[WC] IrRuO4 (No. 65), 1:1 superlattice: calculated E_gap = 0.00 eV
[r2SCAN+D3(BJ)] Cu2MgSiO4 (No. 12): calculated E_gap = 1.74 eV
[DFT-HSE06] WTi3Si3Ge (No. 6): calculated E_gap = 0.00 eV
[MS-PBEl] NiPd4Al5 (No. 123): calculated E_gap = 0.00 eV
[DFT (LDA)] wurtzite MgSe (P63mc): calculated E_gap = 2.55 eV [experimental value: MgSe (zincblende, F-43m): band gap 4.0 eV]
[DFT (LDA)] HfScSi (No. 46): calculated E_gap = 0.00 eV
[DFT-r2SCAN] tetragonal barium peroxide (No. 139): calculated E_gap = 2.69 eV
[DFT-r2SCAN] GaInSb2Te6 (No. 44): calculated E_gap = 0.00 eV
[DFT-PBEsol] K2PdS2 (No. 71): calculated E_gap = 1.03 eV
[AM05+SOC] Sc2SbS (P-6m2): calculated E_gap = 0.00 eV
[DD-r2SCANH] wurtzite AlN (P63mc), -0.5% uniaxial strain along [0001]: calculated E_gap = 6.67 eV [experimental value: unstrained AlN (adamantine, P63mc): band gap 6.2 eV (300 K)]
[PBEsol+D3] Cs4Na2Li2TeSe3 (No. 42), under 3 GPa pressure: calculated E_gap = 2.29 eV
[DFT-HSE06] Ti2RuSi2 (No. 71), under biaxial strain of -0.8% in the (001) plane: calculated E_gap = 0.00 eV
[DFT-r2SCAN] LaMoN3 (No. 40): calculated E_gap = 1.16 eV
[DFT-HSE06] BaLuAgSe3 (No. 63): calculated E_gap = 2.11 eV
[DFT-r2SCAN] HfZr3Pd6Ag2 (No. 107): calculated E_gap = 0.00 eV
[DFT-HSE06] MgZn4HgO6 (No. 5): calculated E_gap = 1.63 eV
[WC] Sc2GaCu3O6 (No. 12): calculated E_gap = 2.02 eV
[r2SCAN+D3(BJ)] Ca5VO6 (No. 12), +1% [010] uniaxial strain (remark: not the ground state): calculated E_gap = 1.40 eV
[DD-RSH-CAM] ZnMoO4 (P2/c): calculated E_gap = 4.72 eV [experimental value: band gap 3.22 eV (wolframite)]
[DFT-HSE06] LiIn2SbTe2 (No. 119), under biaxial strain of -0.75% in the (110) plane: calculated E_gap = 1.10 eV
[LAK] La2PtCuGe2 (No. 187): calculated E_gap = 0.00 eV
[DFT-r2SCAN] Sc2TiNbGe2 (No. 115): calculated E_gap = 0.00 eV
[DFT-r2SCAN] ceria (CeO2) (No. 225), -0.75% [001] uniaxial strain: calculated E_gap = 2.16 eV [experimental value: unstrained CeO2 (fluorite, Fm-3m): band gap 3.2 eV (single crystal, UV-visible absorption)]